rock-salt HfN (Fm-3m): theory against experiment

C12: calculated: PBE 111.3 GPa; BLYP 114 GPa; vdW-DF3-opt2 114 GPa; LDA 117 GPa; AM05 110.6 GPa; revPBE+D3 103 GPa; r2SCAN+D4 119 GPa; PBE0 122 GPa; PET-OMAD-S (machine-learned potential) 104.3 GPa; r2SCAN+D3 119 GPa; PBEsol 112.3 GPa; r2SCAN 122.2 GPa; HSE06 121.2 GPa; SCAN 120.2 GPa | measured: 119 GPa (295 K, neutron scattering)
Shear modulus: calculated: PBE0 169 GPa; LAK 160 GPa; SCAN 165.8 GPa; LDA 177.9 GPa; r2SCANh 169 GPa; rSCAN 172.6 GPa; optB88-vdW 156 GPa; r2SCAN+D4 168 GPa; PBE 156.9 GPa; r2SCAN 167 GPa; PBEsol 169.9 GPa; HSE06 170 GPa; SevenNet-l3i5 (machine-learned potential) 117.9 GPa; PET-OMat-S (machine-learned potential) 135.1 GPa | measured: 202 GPa (cubic); 141 GPa (isotropic average); 174 GPa (rock salt)
Cohesive energy: calculated: PBE 7.5 eV/atom; RPA, on the r2SCAN structure 7.33 eV/atom; r2SCAN 7.45 eV/atom; the RPA on formation and cohesion (on r2SCAN's orbitals) 7.33 eV/atom; r2SCAN+rVV10 7.71 eV/atom | measured: 7.99 eV per atom (NaCl type); 7.57 eV per atom (cubic, atomization energy from thermochemical data at 298 K)
Thermal expansion at 300 K: calculated: PBEsol 6.06 10⁻⁶/K; PET-OMAD-S (machine-learned potential) 5.418 10⁻⁶/K; r2SCAN, quasi-harmonic to first order 6.9 10⁻⁶/K; PBE 6.785 10⁻⁶/K; r2SCAN 6.9 10⁻⁶/K | measured: 6.9 10⁻⁶/K (fcc); 7 10⁻⁶/K
Superconducting temperature: calculated: anisotropic Eliashberg theory in r2SCAN 13.8 K; Eliashberg theory (on r2SCAN's linear response, with PBEsol's spin-orbit correction), by isotropic Eliashberg theory 13.3 K; anisotropic Eliashberg theory in PBEsol 7.7 K; r2SCAN, by McMillan's formula 14 K; r2SCAN, by Allen and Dynes formula 15 K; isotropic Eliashberg theory in r2SCAN 13.1 K; PBEsol + spin-orbit coupling, by McMillan's formula 8.4 K; r2SCAN 13 K; PBEsol + spin-orbit coupling, by Allen and Dynes formula 8.8 K; PBEsol + spin-orbit coupling 7.3 K; isotropic Eliashberg theory in PBEsol 7.2 K | measured: 8.8 K (B1 (NaCl type), about 0% nonmetal vacancies)
Volume: calculated: HSE06 11.55 Å³/atom; r2SCAN-L 11.68 Å³/atom; LDA 11.13 Å³/atom; PBE0 11.55 Å³/atom; revPBE+D3 11.45 Å³/atom; BEEF-vdW 11.78 Å³/atom; MACE-MPA-0 (machine-learned potential) 11.65 Å³/atom; r2SCAN+SOC 11.57 Å³/atom; SOGGA11 11.55 Å³/atom; PBE+SOC 11.66 Å³/atom; OFR2 11.38 Å³/atom; revPBE 11.84 Å³/atom; PBE+D3 11.52 Å³/atom; PBEsol 11.37 Å³/atom | measured: 11.53 Å³/atom (diffraction)